Simulation summary

When C26H17F2NO4 (P-1) at ambient pressure is measured, the volume is 10.11 Å³/atom (173 K, diffraction). At the HSE06+D3(BJ) level, C26H17F2NO4 in P-1 (at 4 GPa) (remark: doubtful: the cell isn't fully relaxed) shows a volume of 8 Å3/atom.
According to MEAM (force field), Co2Fe3MnNi2 in Amm2 (at 5 GPa) has a volume of 11 Å3/atom.
At the rev-vdW-DF2 level, Hf3VS4Se4 in P-3m1 shows a volume of 22 Å3/atom.
At the r2SCAN meta-GGA level, AlCdInS2Te2 in C2 shows a volume of 30 Å3/atom.
According to SevenNet-0 (machine-learned potential), Au2CoIn in Pmmm has a volume of 17 Å3/atom.
According to vdW-DF3-opt1, Zr7W6O30 in P3 has a volume of 14 Å3/atom.
According to r2SCAN meta-GGA, Mn3RhTi4 in P4/mmm (-3% uniaxial strain along [110]) has a volume of 13 Å3/atom.
At the HSE06 hybrid DFT level, CdCu2Pt4Sc8Zn in P2/m (-1.6% biaxial strain in the (001) plane) shows a volume of 18 Å3/atom.